How well do first-principles methods describe Cu2Sb-type MnAlGe (P4/nmm)?

Volume
- calculated, SevenNet-l3i5 (machine-learned potential): 14.94 Å³/atom
- calculated, HSE12: 14.46 Å³/atom
- calculated, revTPSS: 14.43 Å³/atom
- calculated, SOGGA: 14.27 Å³/atom
- calculated, r2SCAN+rVV10: 14.71 Å³/atom
- calculated, LDA: 13.97 Å³/atom
- calculated, r²SCAN: 14.84 Å³/atom
- calculated, GGA-PBE: 14.95 Å³/atom
- calculated, MACE-MPA-0 (machine-learned potential): 14.7 Å³/atom
- calculated, GGA-PBEsol: 14.38 Å³/atom
- calculated, rev-vdW-DF2: 14.77 Å³/atom
- calculated, SevenNet-0 (machine-learned potential): 15.06 Å³/atom
- calculated, PET-OMat-S (machine-learned potential): 14.86 Å³/atom
- lab: 15.15 Å³/atom (diffraction)

Lattice constant c
- calculated, r²SCAN: 5.978 Å
- calculated, GGA-PBEsol: 5.829 Å
- calculated, GGA-PBE: 5.921 Å
- lab: 5.933 Å (Cu2Sb type)
- lab: 5.943 Å (tetragonal, X-ray diffraction)

Net moment
- calculated, HSE: 1.19 μB/atom
- calculated, GGA-PBEsol: 0.587 μB/atom
- calculated, r2SCAN+rVV10: 0.787 μB/atom
- calculated, AM05: 0.709 μB/atom
- calculated, GGA-PBE: 0.611 μB/atom
- calculated, HSEsol: 1.148 μB/atom
- calculated, HISS: 1.094 μB/atom
- calculated, TM: 0.606 μB/atom
- calculated, r²SCAN: 0.793 μB/atom
- calculated, OFR2: 0.711 μB/atom
- calculated, SCAN: 0.706 μB/atom
- calculated, rSCAN: 0.72 μB/atom
- calculated, rev-vdW-DF2: 0.591 μB/atom
- calculated, LDA: 0.636 μB/atom
- lab: 0.567 μB (saturation moment per atom, Cu2Sb type, spontaneous moment)